Computed values

- Ga2Te5 in I4/m: GW (G0W0@r2SCAN) calculated widest gap near the Fermi level 1.733 eV, calculated gap between filled and empty levels 1.733 eV [experimental value: Ga2Te5 (I4/m): smallest direct gap 1.36 eV (film, optical absorption corrected for scattering)]
- hexagonal K₂AgCuTe₂ in P6̄m2: DFT-r2SCAN calculated widest gap near the Fermi level 0.835 eV, calculated gap between filled and empty levels 0.835 eV
- orthorhombic Y₂Sc₃InN₆ in Pmmm: r2SCAN+SOC calculated widest gap near the Fermi level 0.835 eV, calculated gap between filled and empty levels 0.835 eV
- monoclinic Si₅Ge₄Sn in Cm, substitutional C impurity at the Sn site, 1 in every 5 substituted: DFT-PBEsol calculated widest gap near the Fermi level 0.263 eV, calculated gap between filled and empty levels 0.263 eV